* ordered W0.5Mo0.5S1.5Se0.5 (P3m1, trigonal), under uniaxial strain of -2.4% in the [0001] direction: HSE06@PBE calculated direct band gap 1.940 eV
* ScInSe3, sheet: DFT (PBE) calculated direct band gap 0.731 eV
* NaRbO (P4/nmm, tetragonal), at 1.5 GPa: DFT-LDA calculated direct band gap 1.153 eV
* rock-salt BaTe (Fm-3m): GW (G0W0 from PBE) calculated direct band gap 2.876 eV
* monoclinic hafnia: DFT-LDA calculated direct band gap 4.006 eV; vs observed: smallest direct gap 5.61 eV (monoclinic, powder, 300 K, diffuse reflectance)
* Si2GeN4 (P2_1/m, monoclinic), sheared by +1.2% between the [100] and [010] axes: HSE06@PBE calculated direct band gap 5.131 eV
* La2AlTaO7 (Cmmm): DFT (PBEsol) calculated direct band gap 0.672 eV
* ZnSrCs2Br6 (I4/m, tetragonal): DFT (PBE) calculated direct band gap 2.798 eV
* Ti2SnSiO8 (Pmmm): hybrid DFT (HSE06) calculated direct band gap 2.905 eV
* HfSi2C3 (Cmc2_1, orthorhombic): PBE0@PBE calculated direct band gap 1.442 eV
* ordered Hf0.5Zr0.5Si0.5Ge0.5O4 (I-4m2, tetragonal): HSE06@PBE calculated direct band gap 7.058 eV
* WMo3S8 (P-6m2), +2% biaxial strain in the (0001) plane: GFN1-xTB (tight binding) (remark: doubtful: it relaxed to a cell whose proportions differ from the given one's by over 8%) calculated direct band gap 0.698 eV